Cd3MgS4 (Amm2) by PBEsol -> lowest optical phonon at the zone centre (negative if imaginary) 41.62 cm⁻¹, mean lattice thermal conductivity at 300 K 8.569 W/(m K), mean lattice thermal conductivity at 300 K with a single isotope of each element 8.835 W/(m K)
V5Pd (No. 65) by MS-PBEl -> volume 13.5 Å³/atom
LiAlSn2O6 (No. 146) by PBEsol -> static dielectric constant 12.1
BaCu4As2 (No. 166) by r²SCAN -> volume 17.9 Å³/atom [observed: volume 18.09 Å³/atom (diffraction)]
Cd2MgHg2ZnS6 (Cm), -2% biaxial strain in the (001) plane by r²SCAN -> lattice constant a 14.83 Å, lattice constant b 3.997 Å, lattice constant c 9.916 Å, density 5.311 g/cm³, mean distance to the nearest neighbour 2.442 Å, shortest distance from Hg to its first shell of neighbours 2.518 Å
AgHg2GaS4 (No. 121), ε_biax = -1% in the (001) plane by HISS+SOC -> computed band gap 1.74 eV
RbClF2 (No. 12), in the CsClF2 lattice by r2SCAN0 -> computed smallest direct gap 6.660 eV
SrCu2S2 (I4/mmm) by PET-MAD-S 1.6 (machine-learned potential) -> formation energy -1.10 eV/atom